First-principles data

Formula  Symmetry  System  Theory  Remark  Result  measured
6R-tantalum diselenide  R3m  Ru_Ta (site 1 of 2), 1-in-8 replacement  r2SCAN+D3(BJ)  -  substitution energy 0.85 eV  -
Sc4MgCaO8  R3m  Ba_Ca, 1-in-4 replacement  DFT (r2SCAN)  -  unit-cell parameter a 6.285 angstrom; lattice parameter c 15.79 angstrom; mean dopant-site bond length (CN = 6) 2.495 angstrom; relative change in mean atomic volume 2.324 %  -
Mg2Pb3S5  C2/m  -  hybrid DFT (HSE06)  -  computed largest eigenvalue gap in the neighborhood of the Fermi level 0.730 eV; computed HOMO-LUMO energy gap ΔE_HL 0.730 eV  -
Hf3ZrCN2  R3m  -  DFT (r2SCAN)  -  D(E) averaged from about 0.2 eV below to about 0.2 eV above E_F 0.533 states/eV per atom  -
dicalcium cuprate(100) surface  Immm  film thickness 4.8 Å  DFT (LDA)  doubtful: it includes the strain energy of another functional's geometry  surface energy per unit area 1.90 J/m2  -
SnAu2Ba  R-3m  Cu_Au, 1-in-16 replacement  DFT (PBEsol)  -  substitution energy 0.61 eV  -
In5AgY  P4/mmm  Cd_Ag, 1-in-4 replacement  DFT (PBEsol)  -  substitution energy 0.52 eV  -
HgCd4Se5(11-20) surface  R3m  film thickness 8.6 Å  DFT (r2SCAN)  -  E_vac − E_CBM 4.37 eV  -
Al8Au4Pt3Ag  P1  -  PET-OMat-S (machine-learned potential)  -  ΔE_f -0.57 eV per atom  -
molybdenum ditelluride  P21/m  ultrathin sheet, 2-layer-thick film  HSE06+D3(BJ)  -  work function φ 4.67 eV  MoTe2 (1T' (monoclinic), P21/m): work function = 4.5 eV (film, UPS)
In7GaTe8  C2  Sn substituting for In (site 5 of 5), 1 in 14  DFT (LDA)  doubtful: it includes the strain energy of another functional's geometry  substitution energy 0.73 eV  -
GeAl2O4  Ama2  Al_Ge^{0}, supercell of 42 atoms  hybrid DFT (HSE06)  -  average outward relaxation of the first-neighbor shell around the defect 0.010 angstrom; largest displacement magnitude among host-lattice atoms 0.038 angstrom  -